Simulation summary

With DFT-PBEsol, we obtain for LiCrGe2O6 (010) in C2/c (film 8.5 angstroms in thickness) a largest spin moment on one atom of 2.436 μB.
Calculations on orthorhombic gadolinium indate (100) (film 8.8 angstroms in thickness) with DFT-PBEsol yield a largest spin moment on one atom of 6.854 μB.
Calculations on LiOsCl6 in C2/m with rVV10 yield a largest spin moment on one atom of 1.630 μB.
Calculations on LiLa2FeO6 in R-3 with optB88-vdW (remark: not the ground state) yield a largest spin moment on one atom of 2.319 μB.
With HISS, we obtain for Mg4ZnNi3O8 in P-6m2 a largest spin moment on one atom of 1.760 μB.
Calculations on a Li dopant on a Se site (site 1 of 2) in gallium monoselenide in P-6m2 (1 out of 16) with r²SCAN+D3(BJ) yield a largest spin moment on one atom of 0.094 μB.
With BEEF-vdW, we obtain for CdCoC2O6 in R-3 a largest spin moment on one atom of 2.640 μB.
With DFT-PBEsol, we obtain for a Pb dopant on a Cr site in Zn2CrAl3O8 in R-3m (1 out of 4) a largest spin moment on one atom of 2.495 μB.
With r²SCAN+rVV10, we obtain for the (11-20) surface of MoZnInF6 in P312 (8.2 Å film) a largest spin moment on one atom of 1.967 μB.
With HLE17, we obtain for a neutral K vacancy (site 2 of 2) in K4RuN6O12 in R-3 (calculated in a cell of 46 atoms) (remark: doubtful: the run may have ended in a false, metastable or unconverged electronic or spin state) a largest spin moment on one atom of 0.579 μB.
With DFT-HSE06, we obtain for Sr2CuF8 in C2/m a largest spin moment on one atom of 0.567 μB and a median energy of the optical transitions of 4.908 eV.
Calculations on gadolinium orthoniobate in P2/c with DFT-PBEsol yield a largest spin moment on one atom of 6.872 μB.
Calculations on a W dopant on an As site in tetragonal ADA (H6AsNO4) (1 out of 4) with TASK (remark: doubtful: the cell's symmetry or starting geometry may have kept it from a lower structure) yield a largest spin moment on one atom of 0.009 μB.
With DFT-HSE06, we obtain for the neutral H interstitial in CrAsSe in P2_13 (calculated in a cell of 24 atoms) (remark: doubtful: the result may have an error that comes from the set-up or the analysis) a largest spin moment on one atom of 3.182 μB.
When Ca3ZnMnO6 (R-3c) is measured, the ordered moment is 2.43 μB (for Mn, neutron powder diffraction). With DFT-r2SCAN, we obtain for Ca3ZnMnO6 in R-3c (remark: not the ground state) a largest spin moment on one atom of 2.610 μB.
Calculations on the (100) surface of Ca4FeO5 in I4/m (3.7 Å film) with DFT-PBEsol yield a largest spin moment on one atom of 3.350 μB.